Calculated properties

1. PbSn₄S₅ (lead tin sulfide) [I4/mmm]: vdW-DF volume 28 Å³ per atom
2. HfZr2CN2 [P3m1]: PET-OMat-S (machine-learned potential) shear modulus (Hill average) 145.4 GPa, Young's modulus (Hill average) 360.8 GPa, elastic constant C11 423.3 GPa, elastic constant C12 129.3 GPa, elastic constant C13 146.9 GPa, elastic constant C33 395.5 GPa
3. ordered ZnS₀.₅Se₀.₅ [P4̄m2], (100) plane strained biaxially by +3%: Stillinger-Weber (force field) energy relative to the unstrained cell 15.00 meV/atom, mean in-plane stress, positive in tension 3.688 GPa
4. ZrW₂MoN₄ (zirconium tungsten molybdenum nitride) [P2/m]: r2SCAN density of states within about 0.2 eV of the Fermi level 0.400 states/eV per atom
5. KCdSb (potassium cadmium antimonide) [P4/nmm], +0.75% [110] uniaxial strain: AM05 (remark: doubtful) lowest optical phonon at the zone centre (negative if imaginary) 36.75 cm⁻¹
6. Al2MnAg [P4/mmm]: PET-OMat-S (machine-learned potential) bulk modulus 110 GPa
7. MoW₃Se₆Te₂, 2D form, uniaxial strain of +1% in the sheet plane, transverse to the shortest primitive vector: HSE06@PBE (remark: doubtful) electron affinity 3.1 eV
8. intermetallic PdNi₂ [I4/mmm]: PET-OMat-S (machine-learned potential) elastic constant C44 111.0 GPa, Poisson's ratio (Hill average) 0.329, longitudinal speed of sound in a polycrystal 5.326 km/s, transverse speed of sound in a polycrystal 2.692 km/s, elastic Debye temperature 388.3 K
9. TlScZr₂O₆ (thallium scandium zirconium oxide) [Amm2]: PBEsol (remark: doubtful) mean electron mass 1.05 electron masses
10. YTaO4 [P-4m2]: r2SCAN+D3(BJ) volume 11 Å³ per atom [experiment: YTaO4 (P2/c): volume = 12.25 Å³/atom (diffraction)]
11. Cd5S4Se [R3m], at 6 GPa: Stillinger-Weber (force field) volume 23 Å³ per atom
12. ordered Sc₀.₅Ga₀.₅N [I4₁/amd]: PBEsol volume 10 Å³ per atom
13. intermetallic AuGaAl [F4̄3m], (001) plane strained biaxially by +1.5%: PBE density of states within about 0.2 eV of the Fermi level 0.295 states/eV per atom, mean Fermi velocity 11.12 10⁵ m/s
14. Ga₅Al₂PAs₆ [R3m]: SevenNet-0 (machine-learned potential) lowest optical phonon at the zone centre (negative if imaginary) 32.36 cm⁻¹
15. Ni2PdSn [F-43m]: PBE volume 14 Å³ per atom
16. ordered Sc₀.₇₅In₀.₂₅N [R3̄m], -1.5% [0001] uniaxial strain: PBEsol energy relative to the unstrained cell 2.989 meV/atom, uniaxial stress, positive in tension -5.326 GPa
17. intermetallic CuInAg [I4mm]: LDA (remark: doubtful) mean Fermi velocity 11.76 10⁵ m/s
18. ScSbSeTe2, sheet: r2SCAN (remark: doubtful) electron affinity 4.7 eV
19. La2MnAlO6 [P4/mmm]: PBE net moment 0.4 μB per atom
20. ordered Cd₀.₂₅Zn₀.₇₅Te [P4̄m2]: PBEsol theoretical smallest direct gap 1.004 eV
21. Zn₃SeTe₂ [Immm]: PET-OMat-S (machine-learned potential) volume 23 Å³ per atom
22. Si2CGe [P3m1], -2.25% uniaxial strain along [0001]: LDA density of states within about 0.4 eV of the Fermi level 0.153 states/eV per atom
23. InGa₆AlN₈ (indium gallium aluminum nitride) [Cm], +3% [100] uniaxial strain, lateral dimensions fixed: PBEsol mean distance to the nearest neighbour 1.960 Å, shortest distance from Ga to its first shell of neighbours 1.921 Å, longest distance from Ga to its first shell of neighbours 2.045 Å
24. ZnSc2O4 [Fd-3m]: PBE hole mass (harmonic mean over directions) 0.968 m_e
25. Tl3BrI2 [P4/mmm]: PBE (remark: without LO-TO splitting) top optical phonon 88 cm⁻¹
26. PbSe (lead selenide) [Cmcm]: GFN1-xTB (tight binding) (remark: doubtful: it relaxed to a cell whose proportions differ from the given one's by over 8%) bulk modulus 52 GPa [experiment: PbSe (cubic, Fm-3m): bulk modulus = 47.7 GPa (from single-crystal elastic constants)]
27. Li₂O (lithium oxide) [Pn3̄m]: WC volume 12 Å³ per atom [experiment: Li2O (Fm-3m): volume = 8.26 Å³/atom (diffraction)]
28. SrTiO₃ (strontium titanium oxide) [P4mm]: PBE energy of formation -3.2 eV per atom [experiment: SrTiO3 (Pm-3m): formation enthalpy = -1671 kJ/mol (298 K, Kubaschewski's thermochemical tables)]
29. L12 Pd₃Sn: PET-OMAD-S (machine-learned potential) (remark: without LO-TO splitting) top optical phonon 203 cm⁻¹
30. orthorhombic InS [Pnnm], (001) plane strained biaxially by -0.75%: PBEsol lattice constant a 4.324 Å, lattice constant b 10.62 Å, lattice constant c 3.968 Å, density 5.352 g/cm³, mean distance to the nearest neighbour 2.508 Å, shortest distance from In to its first shell of neighbours 2.508 Å [experiment: InS (Pnnm): a = 4.443, b = 10.642, c = 3.94 Å (diffraction, on the paper's own axes); unstrained InS (Pnnm): density = 5.18 g/cm³]
31. WMoN2 [P-6m2], -1.2% biaxial strain in the (0001) plane: PBEsol volume 10 Å³ per atom
32. KCo2SbAs [I4mm], -1.5% uniaxial strain along [001]: PBEsol volume 20 Å³ per atom